cubic perovskite HfO3Pb, started as Pm-3m by GGA-PBE → volume 14 A^3/atom [lab value: HfO3Pb (Pbam): volume = 13.97 Å³/atom (diffraction)]
CuInP2Se6, 2D slab, -1% uniaxial strain along a shortest lattice vector by GGA-PBEsol → directionally averaged hole effective mass (harmonic mean) 0.493 mₑ, strain energy per atom 0.577 meV atom⁻¹, uniaxial stress (tension positive) -0.493 N/m
PbSi3 (R3m, rhombohedral) by GGA-PBEsol → density of states within about 0.2 eV of the Fermi energy 0.119 states/eV per atom
Cd7Ge (P4/mmm, tetragonal) by r²SCAN → volume 22 A^3/atom
Al5AuW2 (P4/mmm, tetragonal), at 10 GPa by SCAN → density of states within about 0.2 eV of the Fermi energy 0.156 states/eV per atom
InScAl2O6 (P21/c) by PBEsol0 → theoretical E_gap 4.1 eV
Mo3S6Se2W (Cm, monoclinic), at 4 GPa by PBE+D3(BJ) → theoretical minimum vertical band gap 1.301 eV
NbSSe3W (P3m1, trigonal) by PBE+D3(BJ) → volume 20 A^3/atom
Al2PdTi (Fm-3m, cubic), at 4.5 GPa by GGA-PBE (remark: doubtful) → max. atomic spin moment ms 0.013 μB
AlNTi3 (Pm-3m, cubic) by LDA → lowest optical phonon frequency at Γ (imaginary shown as negative) 180.7 1/cm
MoCo3 (Pm-3m) by GGA-PBEsol → density of states within about 0.2 eV of the Fermi energy 0.856 states/eV per atom, avg. Fermi velocity vF 2.391 10⁵ m/s, spin polarization near EF -4.09 %, max. atomic spin moment ms 0.204 μB
Ag2As2Ce (P-3m1, trigonal) by PET-OMat-S+D3(BJ) (machine-learned potential) → lowest optical phonon frequency at Γ (imaginary shown as negative) 78.81 1/cm
cubic perovskite BaO3Zr, +1.2% uniaxial strain along [111] by revPBE → theoretical E_gap 3.0 eV [lab value: unstrained BaO3Zr (cubic perovskite, Pm-3m): band gap = 4.8 eV (powder, UV-visible spectroscopy)]
CoMoSi (Amm2, orthorhombic), +0.5% uniaxial strain along [001] by WC → density of states within about 0.4 eV of the Fermi energy 0.681 states/eV per atom
Ag2S (P43212, tetragonal) by r²SCAN → volume 20 A^3/atom [lab value: Ag2S (P21/c): volume = 18.95 Å³/atom (diffraction)]
CIn2OTi4 (P-3m1, trigonal) by GGA-PBEsol → unit cell dimension a 3.092 Å, unit-cell edge length c 13.87 Å, density 6.497 g cm⁻³, nearest-neighbor distance averaged over all atoms 2.310 Å
Ni (Fm-3m) by GGA-PBE → net magnetization 0.7 μ_B/atom [lab value: saturation moment per atom = 0.606 μB (at absolute zero)]
MnO3Zr (R3c, rhombohedral), -1% biaxial strain in the (0001) plane by GGA-PBE → max. atomic spin moment ms 4.328 μB, strain energy per atom 2.292 meV atom⁻¹, mean in-plane normal stress in the tension-positive convention -2.762 GPa
WMoSSe3 (P3m1), -1% uniaxial strain along [11-20] by PBE+D3(BJ) → directionally averaged hole effective mass (harmonic mean) 0.860 mₑ, strain energy per atom 1.220 meV atom⁻¹, σ_uniaxial (tensile > 0) -1.998 GPa
CGeSi2 (Cm, monoclinic) by LDA → volume 15 A^3/atom
ordered Zr0.5Ti0.5N (C2/m, monoclinic) by LDA → volume 10 A^3/atom
MgZnCrO4 (P4322) by PBE+U → max. atomic spin moment ms 2.150 μB
MoS6W2 (Cm, monoclinic) by PBE+D3(BJ) → volume 17 A^3/atom
Cs4Au6S5 (P31m), -1.5% uniaxial strain along [11-20] by PET-OMat-S+D3(BJ) (machine-learned potential) → strain energy per atom 0.235 meV atom⁻¹, σ_uniaxial (tensile > 0) -0.180 GPa